DFT results

PBEsol predicts that CuZr (P4/nmm, #129) has a formation energy from the elements of -0.14 eV atom⁻¹. r2SCAN+D3(BJ) gives 4H-Ge a calculated VBM–CBM gap of 0.25 eV. PET-OMAD-S (machine-learned potential) predicts that Hg₂Na (P6/mmm, #191) has a mean atomic volume of 23.3 Å³/atom. When Hg2Na (P6/mmm) is measured, the volume is 23.58 Å³/atom (diffraction). PBE0@PBE predicts that wurtzite GaN (under 12 GPa pressure) has a calculated VBM–CBM gap of 4.33 eV. Measurements on GaN (wurtzite, P63mc) at ambient pressure find a band gap of 3.4 eV (at Γ).